Simulation summary

Compound & Space group & System & measured & Functional & Remark & Result \\
\hline
Zr3S5Te & P3m1 & - & - & HSE06+D3(BJ) & - & calculated band gap Eg 0.00 eV \\
TaNi3 & Pmmn & - & volume 12.34 Å³/atom (diffraction) & SevenNet-l3i5 (machine-learned potential) & - & atomic volume 12.3 A^3/atom \\
Sc5Co4Ga & P4/mmm & uniaxial strain ∥ [100]: +2.4% & - & PBEsol & - & c-axis length 15.69 Å; ρ_calc 5.719 g/cm^3; nearest-neighbor distance averaged over all atoms 2.688 Å; shortest Sc–neighbor distance in the first coordination shell 2.652 Å; first-shell Sc bond distance (max.) 3.183 Å; mean transverse normal strain -0.800 % \\
C16H8Br2N2O2 & P21/c & - & - & r2SCAN+D3(BJ) & - & lowest q = 0 optical phonon frequency ν_opt (minus sign if imaginary) 41.91 cm⁻¹ \\
HfSTe & P21/m & - & - & r2SCAN+rVV10 & - & ΔE relative to R-3m -9.59 meV atom⁻¹ \\
BeZn2SeTe2 & P3m1 & - & - & PBEsol & doubtful & average electronic part of the relative permittivity 8.159; directionally averaged long-wavelength refractive index 2.856 \\
ScHfIrCo & F-43m & biaxially strained by +2% in the (110) plane, cell otherwise fixed & - & PBEsol & - & N(E) within ~0.2 eV of EF 0.577 states/eV per atom; Fermi velocity averaged over the Fermi surface 3.655 10⁵ m/s; DOS spin polarization near EF 14.63 %; maximum atom-resolved spin moment 1.006 μB; magnetocrystalline anisotropy energy (positive for an easy axis) 0.013 meV atom⁻¹; MAE per unit volume (positive for easy-axis anisotropy) 0.123 MJ/m³ \\
Na3TeF & Pm-3m & - & - & HSE06 & - & calculated band gap Eg 3.11 eV \\
In2TiSe3 & P2_1/m & - & - & rev-vdW-DF2 & - & ρ_calc 5.718 g/cm^3; nearest-neighbor distance averaged over all atoms 2.700 Å; unit-cell parameter a 7.776 Å; b 3.744 Å; c-axis length 10.34 Å; lattice angle β of the conventional cell 97.05 degrees \\
BaAu2As2 & P21/m & - & - & r2SCAN+rVV10 & - & N(E) within ~0.2 eV of EF 0.386 states/eV per atom \\
In2GaBNP3 & P1 & ε_biax = -1% in the (010) plane & - & PBEsol & - & calculated lowest direct band-gap energy E_dir 0.237 eV \\
C8O4Te2 & Pnnm & ε_biax = +3% in the (001) plane & - & DSH & - & calculated band gap Eg 2.91 eV \\
Ca2SiTe4 & P2_1/m & - & - & vdW-DF-C09 & doubtful & electron effective mass m* 0.39 m0 \\
Fe5Sn & Cmmm & - & - & PBEsol & - & formation energy per atom 0.09 eV atom⁻¹ \\
Fe2NiSn3 & Cmmm & - & - & HSE06 & - & atomic volume 18.6 A^3/atom \\
ordered In0.5Ga0.5F3 & R-3 & - & - & GW (G0W0@r2SCAN) & - & calculated band gap Eg 8.47 eV \\
Re5Al & Cmmm & - & - & AM05 & - & N(E) within ~0.2 eV of EF 0.957 states/eV per atom \\
CoPt6Fe5 & Cmmm & at 10 GPa & - & EAM (force field) & - & atomic volume 12.3 A^3/atom \\
Co4Pd5PtNi2 & P1 & P1 ordered phase, 25% dissimilar pairs & - & HISS & doubtful: the cells may be in different spin or electronic states, so their differences needn't come from the stated change & net magnetization 1.03 μ_B/atom \\
Nb2Mo5 & I4/mmm & uniaxial strain ∥ [110]: +1.6% & - & SG4 & - & N(E) within ~0.2 eV of EF 0.538 states/eV per atom \\
β-GaS & P63/mmc & -1.5% uniaxial strain along [11-20] & - & r2SCAN+D4 & - & directionally averaged hole effective mass (harmonic mean) 0.545 m0 \\
ordered Cd0.25Zn0.75S & I-42m & - & Cd0.25Zn0.75S (alloy, P63mc): band gap 3.2 eV (film, optical absorption) & HSE06 & - & calculated band gap Eg 2.92 eV \\
CuS & C2/m & - & - & PBEsol+DMFT & - & largest long-lived d-shell local moment in the paramagnetic state 0.023 μB; instantaneous d-shell moment (maximum over sites) 0.546 μB; quasiparticle mass enhancement 1/Z 1.021 \\
Mn4AlC2As & P-6m2 & FM & - & r2SCAN+rVV10 & - & N(E) within ~0.2 eV of EF 0.398 states/eV per atom; DOS spin polarization near EF -24.64 %; maximum atom-resolved spin moment 2.347 μB \\